DFT results

| crystal | symmetry | case | theory | mean atomic volume [Å3/atom] | observed |
|---|---|---|---|---|---|
| CaLaRu2Sn2 | P4mm | +4.5% biaxial strain in the (001) plane | DFT-r2SCAN | 26.1 | - |
| Zn3Pb3Se5Te | P3m1 | - | DFT-PBEsol | 29.7 | - |
| BaAl2Te4 | #125 | - | PBEsol+D3(BJ) | 31.9 | volume = 34.77 Å³/atom (diffraction) |
| Ag2Cu3Zn | #123 | - | DFT (LDA) | 12.9 | - |
| Zr2Mo3Cr | #166 | - | DFT-HSE06 | 17.2 | - |
| Ti4NiPt3Ge4 | #215 | - | DFT-PBEsol | 16.6 | - |
| In4AlP4Sb | #44 | uniaxially strained by -0.75% along [010] | DFT-HSE06 | 26.1 | - |
| YAu5 | #216 | - | BLYP | 21.4 | - |